First-principles data

GdCo2B2C [I4/mmm, no. 139] / PET-OMat-S (machine-learned potential) / mean atomic volume 11 Å³/atom
Pd3InSn [C2/m] / DFT-PBEsol / mean atomic volume 17 Å³/atom
Sr2Ag2Ge [C2/c, no. 15] / DFT-r2SCAN / mean atomic volume 26 Å³/atom
Pd3AgZn [C2/m, no. 12] / PET-MAD-S 1.6 (machine-learned potential) / mean atomic volume 15 Å³/atom
Cr8Co [I4/mmm, no. 139] / MEAM (force field) / mean atomic volume 12 Å³/atom
Sc3PdSn2 [P4/mmm, no. 123] / DFT-PBEsol / mean atomic volume 20 Å³/atom
Rb2TlCl5 [I4mm, no. 107] / PET-MAD-S 1.6 (machine-learned potential) / mean atomic volume 34 Å³/atom
Tl3OAt [P63/mmc, no. 194] / DFT-PBEsol / mean atomic volume 29 Å³/atom
Y5Rh2O12 [C2/m, no. 12] / SevenNet-0 (machine-learned potential) / mean atomic volume 13 Å³/atom
Fe2Ni3 [C2/m, no. 12] / DFT-HSE06 / mean atomic volume 12 Å³/atom
tetragonal scheelite BiVO4 [I41/a, no. 88] / DFT-HSE06 / mean atomic volume 13 Å³/atom; vs experiment: BiVO4 (Pbcn): volume 13.44 Å³/atom (diffraction)
Ta5W [Cmmm] / DFT-PBEsol / mean atomic volume 17 Å³/atom
Ni2In5Au3Ag2 [Imm2, no. 44] / DFT-r2SCAN / mean atomic volume 18 Å³/atom
Y2Cu2O2SeS [Imma, no. 74] / DFT-HSE06 / mean atomic volume 16 Å³/atom
TiPt3S3Te5 [Cm, no. 8] / rev-vdW-DF2 / mean atomic volume 23 Å³/atom
La4H3FCl8 [Imm2, no. 44] / SevenNet-0+D3(BJ) (machine-learned potential) (remark: doubtful: it relaxed to a cell whose proportions differ from the given one's by over 8%) / mean atomic volume 22 Å³/atom
SrZrN2 [Imma, no. 74] / MACE-MPA-0 (machine-learned potential) / mean atomic volume 15 Å³/atom
Hg4SSeTe2 [P-4m2, no. 115] / Stillinger-Weber (force field) / mean atomic volume 30 Å³/atom
BaHo2PdO5 [P4/mbm, no. 127] / PET-OMat-S (machine-learned potential) / mean atomic volume 14 Å³/atom; vs experiment: volume 13.84 Å³/atom (diffraction)
marcasite FeS2 [Pnnm, no. 58] / SevenNet-0 (machine-learned potential) / mean atomic volume 14 Å³/atom; vs experiment: volume 13.61 Å³/atom (diffraction)
CsBeCl3 [C2/m, no. 12] / DFT-PBEsol / mean atomic volume 28 Å³/atom
TaNbVO6 [Cm, no. 8] / DFT-PBEsol / mean atomic volume 12 Å³/atom
Y6Rh5Ga [Immm, no. 71] / MACE-MPA-0 (machine-learned potential) / mean atomic volume 21 Å³/atom
CeCoC2 [Cc] / DFT-r2SCAN / mean atomic volume 13 Å³/atom